Computed values

Calculations on α-MoB₂ with r2SCAN yield a formation energy of -0.27 eV per atom. As measured, it has a formation enthalpy of -96.2 kJ/mol (hexagonal, 298 K).

Calculations on tetragonal CsRbMg₂Sb₂ [P4mm, #99] with EV93 yield an electron effective mass of 0.29 electron masses.

With PBEsol, we obtain for orthorhombic CrFeIrPt [Pmm2, #25] ((2,2) superlattice) (remark: not the ground state; doubtful) a density of states within about 0.4 eV of the Fermi level of 1.016 states/eV per atom, a spin polarisation near the Fermi level of 2.83 % and a largest spin moment on one atom of 2.570 μB.

Calculations on IrCo4Ni [C2] with r2SCAN yield a density of states within about 0.4 eV of the Fermi level of 0.908 states/eV per atom, a spin polarisation near the Fermi level of -60.66 % and a largest spin moment on one atom of 1.938 μB.

With r2SCAN, we obtain for orthorhombic Mg₄Ta₂Pd₃Pt₃ [Pmma, #51] ((2,2) superlattice) (remark: doubtful: the k-mesh, or the interpolation on it, may be too coarse) a lattice constant a of 4.150 Å, a lattice constant b of 10.96 Å and a lattice constant c of 8.293 Å.

Calculations on Na2SiO3 [Cmc21] with r2SCAN+rVV10 yield an electron effective mass of 0.47 electron masses.

Calculations on trigonal KNaCu₂Te₂ [P-3m1, #164] with HSE06 yield a volume of 26.6 Å³ per atom.

Calculations on hexagonal SrNiS₃ [P6₃/mmc, #194] with r2SCAN+rVV10 yield a volume of 19.9 Å³ per atom.

Calculations on cubic Zr₆CdIn [F4₁32, #210] ((2,2) superlattice) with PBEsol yield a formation energy of -0.22 eV per atom.

With LDA, we obtain for hexagonal PbTe [P6₃/mmc, #194] a volume of 32.7 Å³ per atom. In experiments on PbTe (Fm-3m), the volume is 33.36 Å³/atom (120 K, diffraction).

With r2SCAN, we obtain for tetragonal NbVFe [P4/mmm, #123] ((1,1) superlattice) (remark: doubtful) a density of states within about 0.4 eV of the Fermi level of 0.626 states/eV per atom, a spin polarisation near the Fermi level of 5.78 %, a shear modulus (Hill average) of 76.99 GPa, a Young's modulus (Hill average) of 198.9 GPa, a largest spin moment on one atom of 2.509 μB and an orbital moment of the most magnetic element of 0.034 μB.

With WC, we obtain for monoclinic AlGa [C2/m, #12] ((4,4) superlattice) a density of states within about 0.4 eV of the Fermi level of 0.363 states/eV per atom.

With r2SCAN, we obtain for orthorhombic Mo₄Ir₂PtAg [Pmm2, #25] a formation energy of -0.11 eV per atom.

Calculations on orthorhombic Pt₅Pb [Cmmm, #65] with PET-OMat-S (machine-learned potential) yield a formation energy of 0.00 eV per atom.

With WC, we obtain for tetragonal Sr₂MgZnP₂F₂ [P-4m2, #115] ((1,1) superlattice) a shear modulus (Hill average) of 36.51 GPa, a Young's modulus (Hill average) of 91.11 GPa, a highest zone-centre vibration of the computed cell of 376.0 cm⁻¹, a median energy of the optical transitions of 4.460 eV, a Poisson's ratio (Hill average) of 0.248 and a longitudinal speed of sound in a polycrystal of 5.158 km/s.

Calculations on BaC2 [C2/m] with PET-OMat-S+D3(BJ) (machine-learned potential) yield a volume of 23.2 Å³ per atom.

With EAM (force field), we obtain for monoclinic WPt₂Pd₂ [C2/m, #12] a shear modulus (Hill average) of 39.36 GPa, a Young's modulus (Hill average) of 111.5 GPa, a Poisson's ratio (Hill average) of 0.416, a longitudinal speed of sound in a polycrystal of 4.036 km/s, a transverse speed of sound in a polycrystal of 1.530 km/s and an elastic Debye temperature of 207.1 K.

With MGGAC, we obtain for tetragonal B₂AsP [P-4m2, #115] ((1,1) superlattice) (remark: doubtful) an electron effective mass of 0.30 electron masses.

Calculations on tetragonal RuNiAu₂ [P4mm, #99] with v2-sregTM yield a density of states within about 0.4 eV of the Fermi level of 1.006 states/eV per atom.

Calculations on hexagonal Mn₆CoNi [P-6m2, #187] ((1,1) superlattice) with PBEsol yield a density of 9.077 g/cm³, a mean distance to the nearest neighbour of 2.403 Å, a lattice constant a of 2.446 Å, a lattice constant c of 15.79 Å, a mean distance from Co to its 12 nearest neighbours of 2.423 Å and a mean distance from Ni to its 12 nearest neighbours of 2.455 Å.

With PET-OMat-S (machine-learned potential), we obtain for HfZrNi2Au2Al2 [P3m1] (1 + 1 superlattice) a volume of 16.6 Å³ per atom.

Calculations on orthorhombic TaTiSi₂ [Pmc2₁, #26] ((2,2) superlattice) with PBEsol yield a density of states within about 0.4 eV of the Fermi level of 0.508 states/eV per atom.

With r2SCAN+rVV10, we obtain for a two-dimensional crystal of Ca₂In₂S₅ an electron affinity of 4.54 eV.

With PBEsol, we obtain for tetragonal NdYGa₄Sb₂ [P4/mmm, #123] ((1,1) superlattice) (remark: doubtful: the cells may be in different spin or electronic states, so their differences needn't come from the stated change) a density of states within about 0.4 eV of the Fermi level of 1.338 states/eV per atom and a spin polarisation near the Fermi level of 69.22 %.

Calculations on a two-dimensional crystal of Mn₂SSe₂ with HSE12s yield a work function of 6.09 eV.

With r2SCAN, we obtain for trigonal NaCuMnTeSe [P3m1, #156] ((1,1) superlattice) a calculated band gap of 0.42 eV.

Calculations on TaPt2Ni [I4/mmm] with RPA@r2SCAN yield a formation energy of -0.67 eV per atom.

With LDA, we obtain for GeSeS [Pc] (1 + 1 superlattice) an electron effective mass of 0.72 electron masses.

With LAK, we obtain for tetragonal LaAg₂AlIn [P4/mmm, #123] ((2,2) superlattice) a density of states within about 0.4 eV of the Fermi level of 0.569 states/eV per atom.

With PET-OMAD-S (machine-learned potential), we obtain for monoclinic WBC [P2/c, #13] ((2,2) superlattice) a formation energy of 0.10 eV per atom.

With LDA, we obtain for rhombohedral V₄Cr [R-3m, #166] a density of states within about 0.4 eV of the Fermi level of 1.336 states/eV per atom.

With rev-vdW-DF2, we obtain for monoclinic TaNbSe₂S₂ [Pm, #6] ((2,2) superlattice) (remark: doubtful: it includes the strain energy of another functional's geometry) a formation energy of -1.04 eV per atom.